[HSE] SrCuSeF (P4/nmm): calculated bandgap = 2.44 eV [measured: SrCuSeF (P4/nmm): band gap 2.8 eV (film, UV-vis-NIR optical transmission)]
[GGA-PBEsol] Pt8Ni (I4/mmm), (001) slab, 7.7 Å thick: calculated bandgap = 0.00 eV
[HSE] ZrMnGe, slab model of the (001) surface, roughly 14 angstroms thick, using the ordered phase's crystallographic axes, outermost zirconium atoms replaced by tantalum: calculated bandgap = 0.00 eV
[r²SCAN+D3(BJ)] Mo3WSeS7 (Cm): calculated bandgap = 0.98 eV
[r²SCAN] Hf5ZrB3N2 (P1): calculated bandgap = 0.00 eV
[HISS] TiCo4Ge6 (I-42m), (001) slab, 12.7 Å thick: calculated bandgap = 0.00 eV
[r²SCAN] Mg4Pt4ZnIn3 (P-43m): calculated bandgap = 0.00 eV
[GGA-PBEsol] Zr2TiNbN4 (P4mm), (110) slab, 11.1 Å thick: calculated bandgap = 0.00 eV
[HISS] Sc6AsS5 (C2/m): calculated bandgap = 0.00 eV
[TM] Sc2Co2Si (Immm): calculated bandgap = 0.00 eV
[HSEsol] RhAl8 (I4/mmm), (101) slab, 10.7 Å thick: calculated bandgap = 0.00 eV
[GGA-PBEsol] Rb2N3I (P4/mbm), (100) slab, 15.5 Å thick: calculated bandgap = 4.00 eV
[WC] BaAg5Zn2 (Immm): calculated bandgap = 0.00 eV
[HSE] MgPb4S4Se (C2/m): calculated bandgap = 1.12 eV
[HISS] Ga4GeSb2Te (I-42m), (100) slab, 6.0 Å thick: calculated bandgap = 0.81 eV
[HISS] Nb3IrPt2 (P4/mmm): calculated bandgap = 0.00 eV
[PBEsol+DMFT] L12 NbRu3: calculated bandgap = 0.00 eV [measured: NbRu3 (phase not stated): band gap 0 eV (a metal, no gap)]
[GGA-PBEsol] dititanium carbide, slab model of the (100) surface, thickness ≈ 10 Å, Ta substituted for the outermost Ti: calculated bandgap = 0.00 eV
[HISS] lead hafnium oxide (R-3): calculated bandgap = 4.33 eV [measured: PbHfO3 (perovskite, Pbam): band gap 3.4 eV (optical measurement)]
[r²SCAN+rVV10] Sr3Au2In7 (C2/m): calculated bandgap = 0.00 eV
[r²SCAN+rVV10] HfTaSe (P4/nmm), two-dimensional (2D) nanosheet, N = 3 layers: calculated bandgap = 0.00 eV
[GGA-PBEsol] TiRh2Al (I4/mmm), (100) slab, 8.2 Å thick: calculated bandgap = 0.00 eV
[LDA] CdZn2SSe2 (I-4m2), (100) slab, 8.0 Å thick: calculated bandgap = 1.71 eV
[HSE] BaSr (P-3m1), (10-10) surface, 11.0 Å film: calculated bandgap = 0.00 eV